First-principles data

When ruthenium cobalt palladium silicide (RuCoPdSi6) in I4mm is calculated with PET-OMat-S (machine-learned potential) (remark: without LO-TO splitting), the maximum zone-center phonon frequency (no LO-TO splitting) is 353 cm⁻¹.
We ran MEAM (force field) on MnFeNi6 intermetallic in P4/mmm (remark: without LO-TO splitting) and found that its maximum zone-center phonon frequency (no LO-TO splitting) is 313 cm⁻¹.
We ran SevenNet-0 (machine-learned potential) on barium cadmium iron hydride (BaCdFeH6) in F-43m (remark: without LO-TO splitting) and found that its maximum zone-center phonon frequency (no LO-TO splitting) is 1606 cm⁻¹.
We ran r2SCAN meta-GGA on lanthanum rhodium silicide (LaRhSi3) in I4mm (+2.4% shear strain between [100] and [001]) (remark: without LO-TO splitting) and found that its maximum zone-center phonon frequency (no LO-TO splitting) is 363 cm⁻¹.
When lithium tantalum niobium oxide (Li2TaNbO6) in R-3 (+1.5% biaxial strain in the (0001) plane) is calculated with MACE-MPA-0 (machine-learned potential) (remark: without LO-TO splitting), the maximum zone-center phonon frequency (no LO-TO splitting) is 875 cm⁻¹.
When trinickel silicide in Pm-3m (+2.4% biaxial strain in the (111) plane) is calculated with PET-OMat-S (machine-learned potential) (remark: without LO-TO splitting), the maximum zone-center phonon frequency (no LO-TO splitting) is 308 cm⁻¹.
When Pt6Au5Zn intermetallic in P-6m2 is calculated with PET-MAD-S 1.6 (machine-learned potential) (remark: without LO-TO splitting), the maximum zone-center phonon frequency (no LO-TO splitting) is 238 cm⁻¹.
When WNb2 in P-3m1 is calculated with PET-OMat-S (machine-learned potential) (remark: without LO-TO splitting), the maximum zone-center phonon frequency (no LO-TO splitting) is 206 cm⁻¹.
We ran MACE-MPA-0 (machine-learned potential) on wurtzite indium nitride in P63mc (-2.25% biaxial strain in the (11-20) plane) (remark: without LO-TO splitting) and found that its maximum zone-center phonon frequency (no LO-TO splitting) is 560 cm⁻¹. In experiments on InN (F-43m), the highest zone-centre phonon is 457 cm⁻¹ (film, Raman scattering).
When indium aluminum antimonide (InAlSb2) in Pmn21 (-0.75% biaxial strain in the (100) plane) is calculated with GGA-PBEsol (remark: without LO-TO splitting), the maximum zone-center phonon frequency (no LO-TO splitting) is 310 cm⁻¹.
We ran GGA-PBEsol on defect chalcopyrite cadmium thioaluminate (at 4 GPa) (remark: without LO-TO splitting) and found that its maximum zone-center phonon frequency (no LO-TO splitting) is 481 cm⁻¹. Measurements on CdAl2S4 (I-4) at ambient pressure find a highest zone-centre phonon of 449 cm⁻¹ (single crystal, Raman scattering).
We ran PET-OMat-S (machine-learned potential) on PbGeBr4 in C2/m (remark: without LO-TO splitting) and found that its maximum zone-center phonon frequency (no LO-TO splitting) is 114 cm⁻¹.
We ran PET-OMAD-S (machine-learned potential) on cadmium mercury zinc selenide (CdHgZnSe3) in Cm (remark: without LO-TO splitting) and found that its maximum zone-center phonon frequency (no LO-TO splitting) is 211 cm⁻¹.
When Sr3Ti2HfO9 in P4/mmm is calculated with MACE-MPA-0 (machine-learned potential) (remark: without LO-TO splitting), the maximum zone-center phonon frequency (no LO-TO splitting) is 804 cm⁻¹.
When YAlO3 in R32 (+2.4% uniaxial strain along [1-100]) is calculated with r2SCAN meta-GGA (remark: without LO-TO splitting), the maximum zone-center phonon frequency (no LO-TO splitting) is 710 cm⁻¹.
When molybdenum ruthenium silicide (MoRuSi) in F-43m (on the lattice of MoCoSi) is calculated with r2SCAN meta-GGA (remark: without LO-TO splitting), the maximum zone-center phonon frequency (no LO-TO splitting) is 398 cm⁻¹.